DFT results

C2MgN2Se2 in P21/c by DFT-LDA => harmonic average of the effective mass of holes over crystal directions 1.370 mₑ
IrNi5 in P-62m, +1.5% (0001) biaxial strain by DFT (PBEsol) => cell volume per atom 11.3 Å³/atom
Ti2CrAg in P4/mmm by WC => mean density of states in a window of roughly ±0.2 eV centred on EF 0.935 states/eV per atom, average vF 2.995 10⁵ m/s
Zr3Co2Sn3 in P-62m by PBEsol+DMFT => largest local d moment surviving at long times in the paramagnet 0.296 μB, maximum short-time (τ = 0) d-shell moment 1.460 μB, m*/m_band 1.282
SiSn in P63mc by GFN1-xTB (tight binding) => GH 22.92 GPa, polycrystalline Young's modulus (Hill) 61.41 GPa, elastic constant C11 95.63 GPa, elastic constant C12 50.91 GPa, elastic constant C13 42.99 GPa, elastic constant C33 109.9 GPa
SrCaLa4O8 in Amm2 by DFT (r2SCAN) => cell volume per atom 17.0 Å³/atom
Ga2Al2B3As7 in R3m by DFT (PBEsol) => formation energy -0.02 eV/atom
Zr2RhCo in R-3m by hybrid DFT (HSE06) => formation energy -0.72 eV/atom
Co2NiCu in P4mm by hybrid DFT (HSE06) => net magnetization 1.09 μ_B/atom
Sr2RhCoSi2 in P-4m2, +3.6% biaxial strain in (001), no Poisson relaxation by DFT (PBEsol) (remark: doubtful) => E(ε) − E(0) 28.43 meV per atom
B3P2As in Pmm2, at a pressure of 8 GPa by DFT (PBEsol) (remark: doubtful) => average high-frequency dielectric constant 9.542, isotropically averaged refractive index n(λ → ∞) 3.089
C8H9N3O2Se2 in P-1, cell parameters taken from C8H9N3O2S2 by rVV10 => GH 8.67 GPa, polycrystalline Young's modulus (Hill) 23.25 GPa, Poisson's ratio from the Hill-averaged bulk and shear moduli 0.340
CaF2-type PtAl2, under uniaxial strain of -1% in the [111] direction by MACE-MPA-0 (machine-learned potential) => cell volume per atom 17.3 Å³/atom [lab value: unstrained PtAl2 (Fm-3m): volume = 17.20 Å³/atom (diffraction)]
Ge5Se7 in C2/m, under uniaxial strain of +3% in the [100] direction by DFT (r2SCAN) => mean density of states in a window of roughly ±0.4 eV centred on EF 0.259 states/eV per atom, E(ε) − E(0) 2.488 meV per atom, uniaxial stress (+ tensile, − compressive) 1.107 GPa
C14H24N2NiO15P4 in C2/c, at a pressure of 1 GPa by r2SCAN+rVV10 => softest optical mode frequency at q = 0 (negative if unstable) 49.27 cm-1
rutile HfO2 in P42/mnm by DFT-LDA => calculated smallest valence-to-conduction band gap at the same k-point 3.833 eV [lab value: HfO2 (monoclinic, P21/c): smallest direct gap = 5.61 eV (powder, 300 K, diffuse reflectance)]
Ni2Mo2Si3Ge in P4mm by PET-OMat-S (machine-learned potential) => cell volume per atom 13.2 Å³/atom
ZrSiS4 in I41/amd by hybrid DFT (HSE06) => bulk modulus 88 GPa
CeNi in Cmcm by optB86b-vdW => mean density of states in a window of roughly ±0.2 eV centred on EF 2.443 states/eV per atom, average vF 1.506 10⁵ m/s
ordered In0.5Ga0.5P in P3m1 by DFT (PBEsol) => formation energy -0.26 eV/atom
SrMg2Ti2O7 in P1 by SevenNet-0 (machine-learned potential) => bulk modulus 119 GPa
MgTaVO6 in Cm by AM05 => calculated smallest valence-to-conduction band gap at the same k-point 2.585 eV
CsClF6 in R-3 by PBEsol+D3 (remark: doubtful) => harmonic average of the effective mass of holes over crystal directions 4.211 mₑ
Ta3Nb in Cmcm by r2SCAN+rVV10 => mean density of states in a window of roughly ±0.2 eV centred on EF 1.249 states/eV per atom
CsCuBr3 in I4/mmm by MACE-MPA-0 (machine-learned potential) (remark: without LO-TO splitting) => highest-frequency Γ mode without LO–TO splitting 287 cm-1
Pt4Pd4Ga in I4/mmm by DFT (r2SCAN) => D_calc 15.81 g cm⁻³, average nearest-neighbour interatomic distance 2.732 Å, lattice parameter a 8.306 Å, lattice constant c 3.883 Å, mean bond length between the Pd site and its 12 nearest neighbours 2.758 Å
Ga3Al2P2Sb3 in I-4m2, strained +4.5% in shear between [110] and [001] by hybrid DFT (HSE06) => average nearest-neighbour interatomic distance 2.492 Å, shortest Al nearest-neighbour distance 2.418 Å, distance from Al to its farthest first-shell neighbor 2.642 Å
ordered CdSe0.5Te0.5 in R3m, cell parameters taken from Hg2SeTe by DFT (PBEsol) => elastic constant C44 12.66 GPa, Poisson's ratio from the Hill-averaged bulk and shear moduli 0.344, longitudinal acoustic velocity (polycrystalline average) 3.300 km s⁻¹, transverse sound velocity vt of the polycrystalline aggregate 1.611 km s⁻¹, Debye temperature from elastic constants 170.1 K
LaSm3N4 in Pm-3m, uniaxial strain ∥ [110]: -3.6%, transverse dimensions constant by DFT (r2SCAN) => spin polarization P close to the Fermi level 97.82 %, maximum spin magnetic moment on a single atom 5.045 μB, E(ε) − E(0) 17.36 meV per atom, uniaxial stress (+ tensile, − compressive) -9.547 GPa
NbMo2O6 in P42/mnm by DFT (PBEsol) => formation energy -2.22 eV/atom
C11H15AgCl2N2O2 in P1 by rVV10 (remark: doubtful: the cell isn't fully relaxed) => harmonic average of the effective mass of holes over crystal directions 3.576 mₑ
ordered SrS0.25Se0.75 in P4/mmm by SevenNet-0 (machine-learned potential) (remark: without LO-TO splitting) => highest-frequency Γ mode without LO–TO splitting 211 cm-1